Simulation summary

Pb on the Sr site in B2Ba2O6Sr (space group R-3m) (1 in 4) was studied in r2SCAN, where its a-axis length equals 5.516 Å, its unit-cell edge length c equals 18.86 Å, its mean dopant-site bond length (CN = 6) equals 2.520 Å and its relative variation of the volume per atom equals 0.280 %.
Within BEEF-vdW, the (001) facet of ordered SrSe0.8Te0.2 (space group I4/m) (9.4 Å film) (remark: doubtful: it includes the strain energy of another functional's geometry) is found to have a surface formation energy of 0.38 J/m2.
An isolated sheet of HfTa2Te6 (space group C2/m) (2 layers) was studied in r2SCAN+D3(BJ), where its cleaving energy equals 0.45 J/m2.
Within PBEsol, Pt2ScZn (space group P4/mmm) is found to have a lowest optical phonon frequency at Γ (imaginary shown as negative) of 102.0 cm^-1.
Within LDA, a neutral Se-on-Te antisite (next to 2 Mo and 1 W) in a sheet of WMo2Se3Te3 (27-atom cell) (remark: doubtful) is found to have an ionization energy of 5.22 eV.
Within MACE-MPA-0 (machine-learned potential), Ag3AuGa3 (space group Amm2) is found to have a formation enthalpy of -0.03 eV per atom.
The (10-10) facet of GeNb3Si2Ti3 (space group P-62m) (11.8 Å film) was studied in r2SCAN, where its surface formation energy equals 2.63 J/m2.
MoNi2Ru3 (space group Amm2) was studied in PET-OMat-S (machine-learned potential), where its formation enthalpy equals 0.04 eV per atom.
Hg on the In site (next to 1 As and 3 P) in AsGaIn2P2 (space group Cm) (1 in 12) was studied in r2SCAN, where its a-axis length equals 13.64 Å, its unit-cell edge length b equals 4.074 Å, its unit-cell edge length c equals 5.872 Å, its mean dopant-site bond length (CN = 4) equals 2.565 Å and its relative variation of the volume per atom equals -0.236 %.
Pt on the Ni site in Ni2Pd (space group Immm) (25% Pt) was studied in PBEsol, where its electronic DOS in a window of about ±0.4 eV centered on the Fermi energy equals 1.485 states/eV per atom, its spin polarization near EF equals -51.31 %, its cell spin magnetic moment equals 3.137 μ_B and its max. atomic spin moment ms equals 0.789 μ_B.
Within r2SCAN0, N on the S site (site 3 of 5) in In2Rb4S5 (space group P-1) (10% N) is found to have a calculated widest gap in the density of states around EF of 3.473 eV, a calculated ε(lowest unoccupied) − ε(highest occupied) of 3.473 eV, a cell spin magnetic moment of 1 μ_B and a max. atomic spin moment ms of 0.620 μ_B.
Ag on the Mg site in LaMgSn (space group P63/mmc) (1 in 12) was studied in LDA, where its electronic DOS in a window of about ±0.4 eV centered on the Fermi energy equals 0.508 states/eV per atom.
The (110) facet of ordered Mg0.2Zn0.8Rh (space group P4/mmm) (8.5 Å film) was studied in PBEsol, where its work function Φ equals 4.76 eV.
Within r2SCAN, a neutral Ga vacancy in GaAsS3Se (space group P1) (36-atom cell, from the pure elements) is found to have a formation enthalpy of 3.96 eV.
AlIn2MnS8Zn2 (space group C2/m) was studied in BLYP, where its electronic DOS in a window of about ±0.4 eV centered on the Fermi energy equals 0.175 states/eV per atom, its spin polarization near EF equals 56.51 % and its max. atomic spin moment ms equals 3.665 μ_B.
Within HSE06, the (010) facet of BaO2Zn (space group Pna21) (3.7 Å film) is found to have a calculated band gap Eg of 3.38 eV.
Within r2SCAN, a neutral Ni monovacancy (site 8 of 8) in gamma-Ni31Si12 (43-atom cell) is found to have an electronic DOS in a window of about ±0.4 eV centered on the Fermi energy of 0.668 states/eV per atom.
The (110) facet of Cu2GaTi (space group Fm-3m) (8.4 Å film) was studied in r2SCAN+D3(BJ)-ATM, where its surface formation energy equals 2.02 J/m2.
AsF6Ge6NO8 (space group R3) was studied in HSEsol, where its absorption edge at α = 10 μm⁻¹ equals 3.602 eV, its reflectance at 589 nm equals 10.19 %, its RI at 589 nm equals 1.938, its imaginary refractive index (589 nm) equals 0.000, its RI at 193 nm equals 2.415 and its imaginary refractive index (193 nm) equals 1.262.
AlCV2 (space group R3m) was studied in mBEEF (remark: doubtful: it includes the strain energy of another functional's geometry), where its formation enthalpy equals -0.54 eV per atom. Measurements on AlCV2 (P63/mmc) find a formation enthalpy of -188 kJ/mol (give or take 0.037, at 298 K, from a reaction's equilibrium temperature).
Within optB86b-vdW, the (11-20) facet of BaP2Zr (space group R-3m) (9.8 Å film) is found to have a work function Φ of 3.53 eV.
Within PET-MAD-S 1.6 (machine-learned potential), Cd on the Au site in Au4CaPd2 (space group I4/mmm) (1 in 16) is found to have an energy of substitution of -0.37 eV.
Within rVV10, Pt3S2Se8Ta2 (space group C2/m) is found to have an electronic DOS in a window of about ±0.4 eV centered on the Fermi energy of 0.339 states/eV per atom, a VRH shear modulus G of 25.52 GPa, a VRH Young's modulus of 64.67 GPa and a Hill-averaged Poisson ratio of 0.267.
Within PET-OMat-S (machine-learned potential), Al3Nb2Rh (space group P63/mmc) is found to have a formation enthalpy of -0.60 eV per atom.